Simulation summary

compound & symmetry & case & functional & remark & result & measured \\
\hline
kesterite Cu2ZnGeS4 & I-4 & Pd substituting for Zn, 1 in 5 & r2SCAN+rVV10 & - & total magnetic moment per cell 1.936 μ_B; max. atomic spin moment m$_{s}$ 0.606 μ_B & - \\
MgZn$_{2}$O$_{3}$ & P$\bar{3}$m1, trigonal & (10$\bar{1}$0) slab, 10.4-Å-thick slab & HSE12s & - & computed bandgap 1.6 eV & MgZn2O3 (alloy, P63mc): band gap = 3.99 eV (film, optical transmission) \\
Ba2IrO4 & P4/mmm & S substituting for O, 1 in 16 & DFT (r2SCAN) & not the ground state & computed largest eigenvalue gap in the neighborhood of the Fermi level 0.355 eV; computed energy separation between the highest filled and lowest empty states 0.355 eV & Ba2IrO4 (I4/mmm): band gap = 0.11 eV (film, 295 K, optical absorption edge) \\
Au$_{6}$Cu & I4/mmm, tetragonal & - & PET-OMat-S (machine-learned potential) & - & VRH Poisson's ratio 0.464; polycrystalline P-wave velocity 2.904 km/s; polycrystalline transverse sound velocity 0.752 km/s; elastic Debye temperature θ$_{D}$ 99.30 K & - \\